With vdW-DF-C09, we obtain for 1T-NbSe2 (+3.6% shear strain between [11-20] and [0001]) a calculated band gap of 0.00 eV. Measurements on unstrained NbSe2 (P63/mmc) find a band gap of 0 eV (a metal, no gap).
Calculations on BaGeF4 (Amm2) with HSE06 yield a calculated band gap of 5.08 eV.
With GW (G₀W₀@r²SCAN), we obtain for AsF4 (P1) a calculated band gap of 8.52 eV.
With r2SCAN, we obtain for Ti2Nb2CN3 (Imm2) a calculated band gap of 0.00 eV.
Calculations on GaAl3As2PSb (Pm) with WC yield a calculated band gap of 0.18 eV.
Calculations on CsAu (Fm-3m) with HSE06 yield a calculated band gap of 2.65 eV. As measured, CsAu (Pm-3m) has a band gap of 2.5 eV.
With HSE12s+SOC, we obtain for cubic perovskite BaMoO3 (Pm-3m) a calculated band gap of 0.00 eV.
With r²SCAN+rVV10, we obtain for SnPb3S3Se (Pmmm) a calculated band gap of 0.00 eV.
Calculations on RhIr2Al4 (R-3m) with r²SCAN+SOC yield a calculated band gap of 0.00 eV.
Calculations on Y4Al3GaO12 (P-1) with r²SCAN+rVV10 yield a calculated band gap of 6.33 eV.
Calculations on CaRu2SiGe (I4mm) (on the lattice of CaCo2SiGe) with PBEsol yield a calculated band gap of 0.00 eV.
With HISS+SOC, we obtain for CsMgAgS2 (Cmme) (-3% biaxial strain in the (010) plane) a calculated band gap of 3.51 eV.